Relaxed structures from a DFT study of wurtzite CdSe (P63mc) with Br on 6.25% of the Se sites (1.1×10²¹ cm⁻³); periodic array of neutral dopants, at the undoped r2SCAN+rVV10 lattice

They can include metastable forms, forms that only their symmetry keeps from distorting, and reference structures, such as a clean host or a free molecule. Many lattices were held, and may come from another functional.

A doped cell (Cd16Se15Br), relaxed in r2SCAN on the undoped crystal's lattice:
{"group": "P3m1", "cell": {"a": 8.633, "c": 14.086}, "sites": [["Br", "1b", "1/3", "2/3", 0.8143], ["Cd", "1a", 0, 0, 0.2529], ["Cd", "1a", 0, 0, 0.7424], ["Cd", "1b", "1/3", "2/3", 0.0187], ["Cd", "1b", "1/3", "2/3", 0.4972], ["Cd", "3d", 0.3293, 0.1646, 0.0018], ["Cd", "3d", 0.3347, 0.1673, 0.4981], ["Cd", "3d", 0.5005, 0.001, 0.2502], ["Cd", "3d", 0.5119, 0.0238, 0.7457], ["Se", "1a", 0, 0, 0.0651], ["Se", "1a", 0, 0, 0.5574], ["Se", "1b", "1/3", "2/3", 0.3101], ["Se", "3d", 0.0012, 0.5006, 0.5611], ["Se", "3d", 0.3272, 0.1636, 0.8138], ["Se", "3d", 0.3343, 0.1671, 0.3114], ["Se", "3d", 0.5021, 0.0042, 0.0617]]}
